Computed values

AlN (Fm-3m) by DFT-r2SCAN -> Hill-averaged Poisson ratio 0.161, aggregate compressional wave velocity V_P 12.06 km s⁻¹, transverse sound velocity v_t of the polycrystalline aggregate 7.661 km s⁻¹, θ_D^el 1244 K [measured: AlN (P63mc): Poisson's ratio = 0.25 (ceramic, hot-pressed), longitudinal speed of sound = 10.4 km/s, transverse speed of sound = 6360 m/s; AlN (wurtzite, P63mc): Debye temperature = 1150 K]
cubic Al₃Ir (Pm-3m) by DFT-PBEsol -> Hill-averaged Poisson ratio 0.325, aggregate compressional wave velocity V_P 5.641 km s⁻¹, transverse sound velocity v_t of the polycrystalline aggregate 2.870 km s⁻¹, θ_D^el 395.0 K
AuCu3-type Sn₃La by DFT-PBE -> Hill-averaged Poisson ratio 0.300, aggregate compressional wave velocity V_P 3.370 km s⁻¹, transverse sound velocity v_t of the polycrystalline aggregate 1.803 km s⁻¹, θ_D^el 196.1 K [measured: Debye temperature = 205 K (calorimetric, experimental value quoted from Bucher et al.)]
NaPF6 (R-3) by DFT-PBEsol (remark: doubtful) -> Hill-averaged Poisson ratio 0.135